DFT results

At the HSE06 level, FeRuAg2O8 [I-4] shows a largest spin moment on one atom of 1.627 μB.
At the SevenNet-l3i5 (machine-learned potential) level, a (100) slab of AlCaMgZn2 [#119] (t_film = 10.5 Å) shows a surface energy of 0.69 J/m².
At the PBEsol level, IrPtSi2Y [#129] shows a lowest optical phonon at the zone centre (negative if imaginary) of 70.08 cm⁻¹.
According to r²SCAN, the point defect Se_P^× in Cu3PSe4 [#215] (32-atom simulation cell, with respect to the elemental phases) has a defect formation energy of 0.83 eV.
At the HSE06 level, the point defect Ag_Ca^× in Ag4CaLaMg2 [#166] (32-atom simulation cell, with respect to the elemental phases) (remark: doubtful: it includes the strain energy of another functional's geometry) shows a defect formation energy of 0.72 eV.
According to HSE06, PdSbSr [#187] has a density of states within about 0.2 eV of the Fermi level of 0.436 states/eV per atom and a mean Fermi velocity of 7.058 10⁵ m/s.
According to BEEF-vdW, Co20FeMnNi2 [#38] has a calculated band gap of 0.00 eV.
At the HSE06 level, hexagonal CdTe shows a calculated widest gap near the Fermi level of 1.619 eV and a calculated gap between filled and empty levels of 1.619 eV. When CdTe (P63mc) is measured, the band gap is 1.47 eV (film, UV-Vis absorption).
At the PET-OMAD-S (machine-learned potential) level, Al substituting for Zn in La3ZnO6 [Cmc21] (1 in 4) shows a substitution energy of -6.42 eV.
According to r²SCAN, LaLiSn2 [#63] has a density of states within about 0.4 eV of the Fermi level of 0.274 states/eV per atom.
At the GFN1-xTB (tight binding) level, ordered AlAs0.5P0.5 [#123] shows a volume of 16.7 Å³ per atom.
At the PBEsol level, a (100) slab of AlGeTa4 [#97] (t_film = 9.4 Å) shows a surface energy of 2.82 J/m².
At the MS0 level, the point defect Sb_Si in HP-clinoenstatite MgO3Si (on 1 of 12 sublattice sites) shows a net spin moment of the cell of 1 μB and a largest spin moment on one atom of 0.220 μB.
According to r²SCAN, the point defect As_Nb in KNbO3 [#6] (on 1 of 6 sublattice sites) has a lattice constant a of 3.958 Å, a lattice constant b of 3.939 Å, a lattice constant c of 3.993 Å, a mean distance from the doped site to its 6 nearest neighbours of 1.890 Å and a change in volume per atom of -4.319 %.
At the r²SCAN level, a (100) slab of FeNbNi2 [#139] (t_film = 9.0 Å) shows a density of states within about 0.2 eV of the Fermi level of 0.811 states/eV per atom, a spin polarisation near the Fermi level of -21.48 % and a largest spin moment on one atom of 3.064 μB.
At the PBEsol level, the point defect Zr_W^× in ordered Hf0.5Zr0.5WC2 [#12] (supercell size: 32 atoms) (remark: doubtful: it relaxed to a cell whose proportions differ from the given one's by over 8%) shows a density of states within about 0.4 eV of the Fermi level of 0.299 states/eV per atom.